How well do first-principles methods describe C18H10F2N2O4 (P21/c)?

Volume. Calculations give 9.175 Å³/atom with SCAN+rVV10, 9.63 Å³/atom with r²SCAN+rVV10, 9.588 Å³/atom with r²SCAN+D3(BJ) and 9.73 Å³/atom with rVV10. Experiment gives 10.41 Å³/atom (293 K, diffraction).